- L12 Rh3Hf, (111)-oriented surface, 9.0 Å film: GGA-PBEsol work function φ 4.72 eV
- ditantalum carbide in Fd-3m, (001)-oriented surface, 8.8 Å film: GGA-PBE surface energy γ 2.31 J/m²
- FeMnV2 in P4/mmm, (110)-oriented surface, 6.0 Å film: GGA-PBEsol work function φ 4.83 eV
- K2PtCl6-type WRb2Cl6, (111)-oriented surface, 11.4 Å film: GGA-PBE density of states N(E) averaged over approximately E_F ± 0.2 eV 1.251 states/eV per atom
- CuPt-ordered Ga2PAs, neutral Va_{Ga} (next to 1 As and 3 P), 28-atom cell: GGA-PBEsol computed maximum gap around the Fermi energy 0.933 eV, computed highest occupied to lowest unoccupied eigenvalue gap 0.000 eV [observed: undoped Ga2PAs (alloy, F-43m): band gap 2.0 eV (300 K)]
- gallium(III) antimonide in I-4m2, (100)-oriented surface, 8.3 Å film: GGA-PBE work function φ 4.46 eV [observed: GaSb (F-43m): work function 4 eV (single crystal, (100) face, p-type)]
- TiHfC in Cmmm, substitutional vanadium impurity at the Ti site, 1 in 8: r²SCAN substitution energy 0.37 eV
- TiHf3O8 in I-42m: PBE0 computed maximum gap around the Fermi energy 5.859 eV, computed highest occupied to lowest unoccupied eigenvalue gap 5.859 eV
- PtBaSi3 in I4mm, Ir_{Pt}, 1 in 5: GGA-PBEsol cell length a 4.376 Å, c 9.984 Å, average nearest-neighbor distance at the 5-coordinate dopant site 2.407 Å, relative change in volume per atom -0.261 %
- barium diiodide in P-62m, Se_{I} (4-fold site), 16.7% Se: GGA-PBE cell spin magnetic moment 1 μ_B
- delta-titanium(III) nitride, (001)-oriented surface, 14.6 Å film: DFT-LDA surface energy γ 1.71 J/m²
- D019 MgCd3 in P63/mmc, (0001) surface, 5.0 Å film: DFT-LDA (remark: doubtful: it includes the strain energy of another functional's geometry) surface energy γ 0.67 J/m²
- Cd5S3Se2 in Cm, neutral Se vacancy (site 2 of 2), 30-atom cell, from the pure elements: PET-OMat-S+D3(BJ) (machine-learned potential) energy of formation 2.57 eV
- zinc rhodate spinel, neutral Rh_{Zn}, 56-atom cell: GGA-PBE cell spin magnetic moment 3 μ_B
- β-cobalt metal, (001)-oriented surface, 12.1 Å film: GGA-PBEsol net magnetic moment μ 1.66 μB/atom
- Pb4SeS3 in Pm-3m: DFT-LDA (remark: doubtful: the cell and its end members may not have kept one structure) PbS–PbSe mixing energy (Fm-3m endmembers as reference) 9.304 meV per atom
- Si2P2O in Cmc21, (010)-oriented surface, 6.4 Å film: GGA-PBE electron affinity χ 4.33 eV
- WCrTi4N6 in C2/m: PET-OMat-S (machine-learned potential) (remark: doubtful: the cell and its end members may not have kept one structure) Ti2CrN3–Ti2WN3 mixing energy (Immm endmembers as reference) -0.549 meV per atom
- Sn3Cd3Cu2O8 in C2, Al_{Sn} (site 2 of 2), 1 in 6: GGA-PBEsol computed maximum gap around the Fermi energy 0.542 eV, computed highest occupied to lowest unoccupied eigenvalue gap 0.000 eV
- WZrC in P3m1, Hf_{Zr}, 1 in 9: GGA-PBEsol (remark: doubtful: it includes the strain energy of another functional's geometry) substitution energy -0.22 eV
- half-Heusler PtTiGe in F-43m, (110)-oriented surface, 8.3 Å film: DFT-LDA average distance from each atom to its closest neighbor 2.481 Å, slab thickness between the outermost nuclei 6.258 Å, shortest interatomic distance d_min 2.453 Å
- Ca5Ba in C2/m: GGA-PBE volume per atom 45.3 Å3/atom
- ZnMg3O4 in P-42m, neutral Va_{Zn}, under -1% of biaxial strain in the (001) plane, 32-atom cell, from the pure elements: GGA-PBE energy of formation 5.99 eV
- Ga3InAs4 in Cm, (010)-oriented surface, 4.1 Å film: GGA-PBE E_vac − E_VBM 5.44 eV